Simulation summary

tetragonal WCaBa2O6 [I4/m], +2.4% biaxial strain in the (110) plane
functional: HSE06@PBE
computed band gap: 4.6 eV
lab value: unstrained WCaBa2O6 (I4/m): band gap = 3.6 eV (powder, diffuse reflectance)

hexagonal MoHfN2 [P-6m2], at 15 GPa
functional: PET-OMAD-S (machine-learned potential)
volume: 10 A^3/atom

trigonal Hg2Mg2S3Se [P3m1]
functional: PBE
remark: doubtful: the gap is so narrow that the bands may be inverted
electron effective mass: 0.08 mₑ

tetragonal RbCs2Br3 [I4/mmm]
functional: PBE
remark: without LO-TO splitting
highest optical phonon frequency at Γ: 81 cm⁻¹

CaC2-type LuC2
functional: PBEsol
theoretical density: 8.900 g/cc
⟨dNN⟩: 1.654 angstrom
lattice parameter along the a axis: 3.518 angstrom
c-axis lattice parameter: 6.000 angstrom
mean Lu-site bond distance (CN = 10): 2.527 angstrom
lab value: density = 8.728 g/cm³ (X-ray), a = 3.563, c = 5.964 Å (CaC2 type, 297 K, neutron diffraction)

cubic Co2Hf [Fd-3m], at 3 GPa
functional: LDA
computed band gap: 0.0 eV

trigonal ordered W0.5Mo0.5Al5 [P312], -1% biaxial strain in the (10-10) plane
functional: PBE
volume: 15 A^3/atom

ordered Sn0.25Ge0.75Se, freestanding sheet, +1.6% biaxial strain in its plane
functional: rSCAN
remark: doubtful: it relaxed to a cell whose proportions differ from the given one's by over 8%
hole effective mass (harmonic mean over directions): 0.430 mₑ
energy difference ΔE with respect to the unstrained lattice: 2.930 meV atom⁻¹
mean normal membrane stress (tension positive): 0.690 N/m

orthorhombic-I HfO2 [Pbca], -1.6% biaxial strain in the (001) plane
functional: PBEsol
computed band gap: 4.0 eV
lab value: unstrained HfO2 (monoclinic, P21/c): band gap = 5.7 eV

tetragonal NbTiSn2O6 [P4/mmm]
functional: PBE
volume: 13 A^3/atom

tetragonal NiFe2B [I-4], +1.5% biaxial strain in the (001) plane, other dimensions held
functional: PBEsol
DOS within ~0.4 eV of EF: 0.903 states/eV per atom
spin polarization near the Fermi level: -27.94 %
maximum atom-resolved spin moment: 2.031 μB
mean in-plane stress σ∥ (positive = tensile): 7.663 GPa

HfWO5 [I4mm]
functional: PBE
lattice parameter along the a axis: 5.322 angstrom
c-axis lattice parameter: 9.676 angstrom
theoretical density: 5.359 g/cc
⟨dNN⟩: 1.879 angstrom
minimum first-shell coordination distance d_min of Hf: 1.996 angstrom
largest Hf–ligand distance in the first coordination shell: 2.022 angstrom

orthorhombic Ga2CuGd [Cmmm]
functional: PBE
DOS within ~0.2 eV of EF: 0.592 states/eV per atom
spin polarization near the Fermi level: -7.75 %
maximum atom-resolved spin moment: 6.822 μB

rhombohedral Ta6Ti [R-3], +2.25% biaxial strain in the (0001) plane
functional: EAM (force field)
volume: 18 A^3/atom

cubic HgF2
functional: PBE
volume: 15 A^3/atom
lab value: volume = 14.17 Å³/atom (diffraction)

Cs2IBr [Fm-3m], +1.6% biaxial strain in the (001) plane
functional: PBEsol
volume: 43 A^3/atom